Simulation summary

compound, space group, system, observed, functional, result
Rb3ReO5, No. 152, -, -, r2SCAN0, ion-clamped dielectric constant 2.72; frequency of the softest optical mode at the Brillouin-zone center 31 cm⁻¹; maximum zone-center phonon frequency with LO-TO splitting 932 cm⁻¹
Sc2MgB4N, No. 166, -, -, r2SCAN, K_0 178 GPa
Au3Ge5P6, No. 217, -, -, HSE06, calculated minimum vertical gap between the valence and conduction bands 0.86 eV
LuB12, No. 225, (110) facet, "LuB12 (phase not stated): work function 4.3 eV (compact sample, effective value at 1900 K, thermionic emission)", r2SCAN, vacuum work function 3.72 eV
3R-CuAlO2, -, "temperature: 600, bands: hse06, doping: 21", -, "Boltzmann transport at a constant relaxation time (r2SCAN's bands fitted to HSE06's, with spin-orbit coupling)", "thermopower at 600 K for hole doping of 10²¹ cm⁻³ within the constant scattering time approximation 267 μV K⁻¹; inertial (conductivity) effective mass at 10²¹ holes/cm³ and 600 K 2.12 mₑ; complexity factor N_v*K* for p-type doping of 10²¹ carriers/cm³ at 600 K 7.9; p-type PF_max (600 K, τ = 10 fs) 94.8 μW/(cm K²); p-type PF_max (best axis, 600 K, τ = 10 fs) 130.3 μW/(cm K²); thermoelectric power factor (PF) anisotropy ratio, best/worst axis, with hole doping optimised for the best axis (T = 600 K) 5.3"
TiW3O8, No. 186, -, -, r2SCAN+U, ρ_calc 8.73 g/cc; decomposition energy ΔE_d (compound minus competing phases) 149 meV/atom
CaLaAgSeS2, No. 160, -, -, "r2SCAN with the gap of HSE06, with independent particles", imaginary part of the film's refractive index at 248 nm 1.23; index of refraction of the film at 248 nm 2.78
K2(CO2)(C2O4), No. 15, -, -, HSE06, net magnetization 0.00 μB/atom
LaRhC, No. 131, spin-orbit: if heavy, -, r2SCAN, "ρ(300 K) for 8 nm × 8 nm wire (r2SCAN, SOC-corrected where applicable) 16.4 μΩ·cm"
AlRe3O12, No. 161, -, -, r2SCANh, net magnetization 0.00 μB/atom
YPtH, No. 63, -, -, r2SCAN, average volume per atom 15.1 Å³ per atom
CuAlTe2, No. 115, -, -, r2SCAN, modulus of elasticity in shear 27 GPa; Young's modulus of elasticity 70 GPa
TiNb2B, No. 63, -, -, r2SCAN, K_0 183 GPa
Ni3TeO6, No. 146, -, volume 10.34 Å³/atom (diffraction), r2SCANh, average volume per atom 10.3 Å³ per atom
Cs3TlHf2O6, No. 40, -, -, DD-r2SCANH with spin-orbit coupling, calculated energy gap 5.28 eV
Zr2GaN, No. 194, -, -, r2SCAN, net magnetization 0.00 μB/atom